Simulation summary

orthorhombic beryllium silicon nitride (space group #33) by HSE06+D3 => elastic modulus C33 566 GPa, elastic modulus C44 171 GPa, elastic modulus C66 199 GPa
rutile ZnF2 (space group P42/mnm) by B3LYP => elastic modulus C33 194 GPa, elastic modulus C44 36.0 GPa, elastic modulus C66 77.9 GPa [measured: C33 = 192.2 GPa, C44 = 39.5 GPa, C66 = 80.7 GPa]
rocksalt strontium selenide (space group #225) by revPBE => elastic modulus C33 82.9 GPa, elastic modulus C44 21.0 GPa, elastic modulus C66 21.0 GPa
Ti₂InC MAX phase by r2SCAN0 => elastic modulus C33 299 GPa, elastic modulus C44 104 GPa, elastic modulus C66 126 GPa
rock-salt NbC (space group Fm-3m) by rev-vdW-DF2 => elastic modulus C33 688 GPa, elastic modulus C44 171 GPa, elastic modulus C66 171 GPa [measured: C44 = 150 GPa (rock salt, single crystal)]
rocksalt nickel monoxide by optB88-vdW => elastic modulus C33 357 GPa, elastic modulus C44 61.1 GPa, elastic modulus C66 61.1 GPa [measured: C44 = 105 GPa (298 K, ultrasonic)]
NaCl-type ytterbium monosulfide by revPBE => elastic modulus C33 142 GPa, elastic modulus C44 36.7 GPa, elastic modulus C66 36.7 GPa
NaCl-type ytterbium monotelluride by DFT-PBE => elastic modulus C33 99.4 GPa, elastic modulus C44 19.0 GPa, elastic modulus C66 19.0 GPa
cubic Co₃Al₂Si₃O₁₂ (space group #230) by DFT-HSE06 => elastic modulus C33 306 GPa, elastic modulus C44 87.8 GPa, elastic modulus C66 87.8 GPa
chromium germanium carbide MAX phase by DFT-r2SCAN => elastic modulus C33 190 GPa, elastic modulus C44 97.4 GPa, elastic modulus C66 66.3 GPa
rocksalt strontia (space group #225) by HSE06+D3 => elastic modulus C33 205 GPa, elastic modulus C44 56.7 GPa, elastic modulus C66 56.7 GPa [measured: C44 = 56 GPa]
Y-124 (Y-124) by HSE06+D3 => elastic modulus C33 225 GPa, elastic modulus C44 4.8 GPa, elastic modulus C66 62.7 GPa